Calculated properties

At the DFT (PBE) level, In1 N3 Sc1 Y1 in P3m1 (+1.5% biaxial strain in the (0001) plane) shows a perpendicular strain ε⊥ along the (0001) normal of -0.775 %.

At the DFT (LDA) level, Ge1 S2 Se2 Si1 in C2 (+0.5% uniaxial strain along [001]) (remark: without LO-TO splitting) shows a highest Γ-point phonon frequency of 516 1/cm.

According to r2SCAN+rVV10, α-dicobalt silicide (no spin) (remark: doubtful: it includes the strain energy of another functional's geometry) has an energy relative to the ferromagnetically initialized state of 65.40 meV per Co atom.

According to MACE-MPA-0 (machine-learned potential), Al1 Ru3 in Fm-3m (remark: without LO-TO splitting) has a highest Γ-point phonon frequency of 251 1/cm.

According to DFT (PBEsol), CrFe2 in Fmmm has a formation energy of 0.03 eV/atom.

At the PET-OMat-S (machine-learned potential) level, Au1 Te2 Y1 in R3m shows a V/N of 37.7 Å^3/atom.

In experiments on RbZnF3 (Pm-3m), a = 4.122 Å. At the DFT (PBEsol) level, cubic rubidium zinc fluoride shows a lattice parameter a of 4.104 Å, a density of 4.992 g/cm3, a mean nearest-neighbour distance of 2.222 Å, a shortest F nearest-neighbour distance of 2.052 Å and a longest F–X distance (X = first-shell neighbor) of 2.052 Å.

At the DFT (r2SCAN) level, Ba1 Ca1 Fe1 Nb1 O6 in F-43m (on the lattice of SrCaFeNbO6) shows a magnetization M of 0.19 Bohr magnetons per atom.

According to optB88-vdW, Al1 C1 N3 Nb3 in Pmm2 has a N(E) within ~0.2 eV of EF of 0.336 states/eV per atom.

At the DFT (PBE) level, Cs2TiGe3O9 in P63/m (+1.5% biaxial strain in the (0001) plane, other dimensions held) shows an electron band mass of 0.90 m_0.

Measurements on La2NiO4 (I4/mmm) find a band gap of 4.0 eV (K2NiF4 type). At the DFT (PBE) level, La2NiO4 in I4/mmm shows a theoretical Eg of 0.00 eV.

According to DFT (r2SCAN), GaAlAsSb in P3m1 (-1% uniaxial strain along [1-100]) has an E(ε) − E(0) of 0.820 meV/atom and a uniaxial stress (+ tensile, − compressive) of -1.017 GPa.